Simulation summary

Compound; Space group; System; Method; Remark; Static dielectric constant; expt.
Rb2TeO2F4; I4/m, No. 87; uniaxial strain ε = -2.4% along [001]; r²SCAN+D3(BJ); -; 5.0; -
TiLi2K2Te4; C222, No. 21; -; r2SCAN; -; 11.2; -
Ca2SbI; R-3m, No. 166; -; PBEsol; -; 14.1; -
ZnTe; R3m, No. 160; -; r2SCAN; -; 10.3; ZnTe (zincblende): static permittivity = 10.1 (unclamped)
Ca2CdO3; P-3m1; -; LDA; -; 15.0; -
Ba2LuO3Cl; P4/nmm; -; r2SCAN; -; 23.0; -
Zn3CdMg2O6; P3m1, No. 156; (10-10) plane strained biaxially by +0.8%; r2SCAN; -; 19.2; -
NbInSr2O6; Fm-3m, No. 225; -; r2SCAN; -; 120.6; NbInSr2O6 (phase not stated): static permittivity = 26 (ceramic, microwave frequency)
6H-SiC; -; (10-10) plane strained biaxially by -0.5%; r2SCAN; -; 9.9; unstrained SiC (6H, P63mc): static permittivity = 9.7 (298 K)
NaN3; I4/mcm, No. 140; -; r²SCAN+D3(BJ); -; 6.7; NaN3 (R-3m): static permittivity = 6.4
ordered Cd0.5Mg0.5S0.75Se0.25; Pmm2, No. 25; P = 2 GPa; PBEsol; -; 7.9; -
GaAlB2As4; Amm2; -; PBEsol; doubtful; 13.7; -
Th2NAsO; P3m1; +1.5% biaxial strain in the (0001) plane; r2SCAN; -; 26.1; -
chalcopyrite AlAgS2; -; -; PBEsol; -; 8.3; -
CsY2TlTe4; P-6m2; -; PBEsol; -; 16.1; -
BaRhO6I; P312; -; r²SCAN+D3(BJ)-ATM; -; 9.5; -
zinc-blende ZnSe; F-43m; +3% uniaxial strain along [001], other dimensions held; LDA; doubtful; 10.6; unstrained ZnSe (zincblende, F-43m): static permittivity = 9.2
BaSiO3; R-3m, No. 166; uniaxial ε_[1-100] = -4.5%, ε_⊥ = 0; r2SCAN; -; 15.6; unstrained BaSiO3 (P212121): static permittivity = 11.1 (polycrystal, 92.4% dense, Hakki-Coleman resonator)
BeCd3Te3S; Cm; -; r2SCAN; -; 10.6; -
PtHfSr2O6; C2/m, No. 12; (001) plane strained biaxially by +3%; r2SCAN; -; 22.4; -
TaRb3SeTe3; R3m, No. 160; -; PBEsol; -; 8.8; -
Ta2SbAsO10; P-4, No. 81; -; r2SCAN; doubtful: two programs disagree under PBEsol; 18.7; -
TaBiSrBaO6; R3, No. 146; -; PBEsol; doubtful: two programs disagree under PBEsol; 59.9; -
Sr3Ca3SnS8; R-3m; -; PBEsol; doubtful; 11.1; -